## zinc cyanamide (space group #166), (11-20) surface plane, 9.7 Å thin film
mBEEF results
calculated bandgap: 2.51 eV
experiment: bulk ZnCN2 (I-42d): band gap = 4.32 eV (indirect gap)

## Cs3F2Cl (space group #164), (10-10) surface plane, 3.8 Å thin film
HISS results
calculated bandgap: 6.07 eV

## GaGeS3 (space group #162)
M06-SX results
calculated bandgap: 2.31 eV

## SrSbS2I (space group P21/m)
HSE06 results
calculated bandgap: 2.44 eV

## Al2BP2As (space group #119), (100) surface plane, 7.3 Å thin film
HSEsol results
calculated bandgap: 0.80 eV

## TaPd2Zn (space group #123), (110) surface plane, 6.0 Å thin film
r²SCAN results
calculated bandgap: 0.00 eV

## K3OBr (space group #127), (100) surface plane, 7.3 Å thin film
HISS results
calculated bandgap: 2.49 eV

## NdZnAsO (space group P4/nmm), (101) surface, 3.6 Å film
HSE06 results
calculated bandgap: 2.12 eV
experiment: bulk NdZnAsO (P4/nmm): optical gap = 1.9 eV (roughly, at an unstated temperature, by optical measurement)